DFT (LDA) gives AgCuBr2 (P-4m2) a theoretical smallest direct gap of 0.541 eV.
r2SCAN+D4 predicts that tetragonal BiLiO2 (P4mm) has a formation energy of -1.56 eV/atom.
DFT-PBEsol gives orthorhombic Au2Cs2Br5I (Fmm2) (remark: doubtful: it includes the strain energy of another functional's geometry) a formation energy of -0.99 eV/atom.
PET-OMAD-S (machine-learned potential) predicts that trigonal Zn2HgSeTe2 (P3m1) (remark: without LO-TO splitting) has a highest zone-center phonon frequency of 214 cm-1.
DFT-PBE gives tetragonal CoFeB2 (I-4m2) a density of states within about 0.2 eV of the Fermi level of 0.493 states/eV per atom, a spin polarisation near the Fermi level of -50.09 % and a largest spin moment on one atom of 1.647 μB.
rev-vdW-DF2 predicts that monoclinic SnGe3Se2Te2 (Pm) has a lattice constant a of 4.481 Å, a lattice constant b of 4.128 Å, a lattice constant c of 11.58 Å, a density of 5.811 g/cm³, a mean distance to the nearest neighbour of 2.705 Å and a β of the conventional cell of 90.86 °.
DFT-PBE gives rhombohedral SnZn2GeO6 (R3) (under biaxial strain of -3% in the (0001) plane) a volume of 10.5 Å³/atom.
PW91 predicts that cubic sodium hexachlorostannate (Fm-3m) has a theoretical band gap of 2.30 eV.
DFT-PBEsol predicts that trigonal Ga6N5P (P3m1) has a density of states within about 0.4 eV of the Fermi level of 0.055 states/eV per atom.
vdW-DF-cx predicts that Na2H3CO4F (P21/m) (+1% biaxial strain in the (010) plane) has a mean electron effective mass of 0.60 m_e.
DFT-r2SCAN predicts that monoclinic lanthanum pentaphosphide (P2_1/m) (remark: doubtful: the gap is so narrow that the bands may be crossed or inverted) has a theoretical smallest direct gap of 0.861 eV.
DFT-PBEsol gives orthorhombic MoW (Cmmm) a bulk modulus of 304 GPa.
HSE06@PBE gives hexagonal WMoSe4 (P-6m2) (keeping the MoWS4 lattice) a theoretical band gap of 0.97 eV. Experiment gives Mo0.5W0.5Se2 (monolayer, P63/mmc) an optical gap of 1.65 eV (monolayer, 12 K, photoluminescence).
DFT-HSE06 gives an atomically thin sheet of MoWS2Se2 (strained +0.8% along both in-plane axes) (remark: doubtful) an ionization energy of 5.80 eV.
vdW-DF-cx gives MoP (P-6m2) (-2% biaxial strain in the (10-10) plane) a volume of 14.1 Å³/atom. In experiments on unstrained MoP (P-6m2), the volume is 14.35 Å³/atom (diffraction).
DFT-PBE predicts that tetragonal silicon disulfide (I-42d) (under biaxial strain of +0.8% in the (001) plane) has a static dielectric constant of 7.4.